First-principles data

compound; symmetry; system; method; remark; cell volume per atom [Å^3/atom]; measured
nitrogen dioxide (NO2); P2_1/c, monoclinic; -; r2SCAN+rVV10; -; 11.8; volume 13.54 Å³/atom (228 K, diffraction)
HfSiC2; P6_3mc, hexagonal; -; PBEsol; -; 12.9; -
RbKCu4Cl4I2; Pm, monoclinic; -; SG4; -; 26.2; -
TiCo2Al2; R3m, rhombohedral; -2% [0001] uniaxial strain; PBEsol; -; 12.9; -
HfTaTeSSe2; C2/m, monoclinic; -0.8% (010) biaxial strain; r2SCAN+D3(BJ); -; 24.2; -
Sr2Pt3AuGa4; P-4m2, tetragonal; -; MACE-MPA-0 (machine-learned potential); -; 20.8; -
Mg4HfTiO8; P-1, triclinic; -; MACE-MPA-0 (machine-learned potential); -; 12.6; -
ThCr2Si2-type BaPd2As2; I4/mmm, tetragonal; -; PET-OMAD-S (machine-learned potential); -; 20.6; -
ScFeC2; Amm2; +1.6% biaxial strain in the (001) plane; MACE-MPA-0 (machine-learned potential); -; 10.8; -
BaMnOsO6; P312, trigonal; -1.5% (0001) biaxial strain; PBEsol; doubtful; 13.9; -
Pt3Hg5; Cmmm; -; r2SCAN-L; -; 19.4; -
ordered Hf0.75Ti0.25O2; Cmmm, orthorhombic; -; SevenNet-0 (machine-learned potential); -; 10.5; -
Sc6IrCo5; Cmmm, orthorhombic; +4.5% [001] uniaxial strain; r2SCAN; doubtful; 16.1; -
C2Cl4N3P; Cmcm, orthorhombic; under 2 GPa pressure; r2SCAN+D3(BJ); -; 17.3; -
Au2PbGa2; P6_3/mmc, hexagonal; -; r2SCAN+rVV10; -; 21.2; -
Ti2BiSb3; Fmm2, orthorhombic; +0.5% (001) biaxial strain; vdW-DF; -; 24.6; -